Computed values

crystal, space group, case, theory, remark, result, measured
GaInO3 II, -, biaxially strained by +1.6% in the (11-20) plane, DFT-PBEsol, without LO-TO splitting, maximum zone-center phonon frequency (no LO-TO splitting) 621 cm-1, -
ScBrI2, C2/m, -, PET-OMAD-S+D3(BJ) (machine-learned potential), without LO-TO splitting, maximum zone-center phonon frequency (no LO-TO splitting) 264 cm-1, -
Pt2Ti, No. 139, -, DFT (r2SCAN), -, calculated Eg 0.00 eV, -
4H-SnS2, No. 186, biaxially strained by +4.5% in the (0001) plane, r2SCAN+D3(BJ), -, atomic volume 24.2 Å3/atom, -
Zn2Pt6N, No. 225, -, rev-vdW-DF2, -, atomic volume 14.6 Å3/atom, -
Cs3Rb5S4, Pm, -, SCAN, -, electron effective mass m* 0.34 mₑ, -
Cu4Ni2Y, No. 139, -, hybrid DFT (HSE06), -, calculated Eg 0.00 eV, -
WV2C2, No. 160, -, DFT-PBEsol, -, room-temperature resistivity 28.1 μΩ cm, -
In4PTe3, No. 221, -, DFT (r2SCAN), -, ρ_calc 6.502 g/cm³; average nearest-neighbor distance 3.032 angstrom; length of lattice vector a 6.064 angstrom; average nearest-neighbor distance around Te (CN = 6) 3.032 angstrom; average nearest-neighbor distance around P (CN = 6) 3.032 angstrom, -
NbTe, No. 194, -, DFT (LDA), -, density of electronic states g(E) within roughly 0.2 eV on either side of the Fermi level 0.739 states/eV per atom; ⟨vF⟩ 4.578 10⁵ m/s, -
anti-ThCr2Si2-type BiGd2O2, -, "ε = +1% along [001], all other strain components zero", hybrid DFT (HSE06), -, magnetization M 2.80 μB per atom, -
Hf2ZrCN2, P3m1, +3% uniaxial strain along [11-20], HSE12s, -, atomic volume 12.2 Å3/atom, -
Pt3La4O8, No. 139, -, MACE-MPA-0 (machine-learned potential), without LO-TO splitting, maximum zone-center phonon frequency (no LO-TO splitting) 445 cm-1, -
Ir3Co3Sc2B4, No. 65, -, DFT (r2SCAN), -, E_form -0.57 eV atom⁻¹, -
PbSrBrCl3, No. 25, -, LDA (VWN), doubtful: it includes the strain energy of another functional's geometry, mixing enthalpy with respect to P4/mmm SrPbCl4 and P4/mmm SrPbBr4 9.606 meV/atom, -
BN, No. 216, uniaxially strained by +3.6% along [111], PBEsol on HSE06 bands with spin–orbit coupling, -, "mean mobility of electrons over crystal directions at 300 K 836.3 cm²/(V s); electron mobility along the stress direction at 300 K 649.2 cm²/(V s); mean transverse electron mobility (⊥ to the loading axis, 300 K) 929.9 cm²/(V s); hole mobility μh at 300 K (averaged over directions) 270.4 cm²/(V s); hole mobility parallel to the applied stress at 300 K 127.0 cm²/(V s); 300 K mobility of holes averaged over directions perpendicular to the stress 342.1 cm²/(V s)", "BN (cubic, F-43m): hole mobility = 500 cm²/(V s) (5e+18 carriers per cm³, Hall mobility, p-type); BN (zincblende, F-43m): electron mobility = 200 cm²/(V s) (n-type, highest achieved, donor density 6e16 cm-3)"
CoRuAu2, I-4m2, -, OFR2, -, atomic volume 14.9 Å3/atom, -
Al2O3, No. 160, -, PET-MAD-S 1.6+D3(BJ) (machine-learned potential), -, atomic volume 9.0 Å3/atom, Al2O3 (R-3c): volume = 8.47 Å³/atom (diffraction)
chalcopyrite CuBSe2, -, biaxially strained by +1.5% in the (001) plane, DFT-PBEsol, -, lowest optical phonon frequency at Γ (imaginary shown as negative) 72.17 cm-1, -
Fe5W, No. 189, -, DFT-PBEsol, -, lowest optical phonon frequency at Γ (imaginary shown as negative) 158.6 cm-1, -
Ti2PtAl3, R-3m, -, vdW-DF-cx, -, atomic volume 15.5 Å3/atom, -
In3As2, No. 164, -, DFT (r2SCAN), without LO-TO splitting, maximum zone-center phonon frequency (no LO-TO splitting) 152 cm-1, -
HfZr3Ge2N2, P3m1, -, DFT-PBEsol, -, atomic volume 15.3 Å3/atom, -
HgCd4SSe4, No. 160, -, r2SCAN+SOC, -, electron effective mass m* 0.06 mₑ, -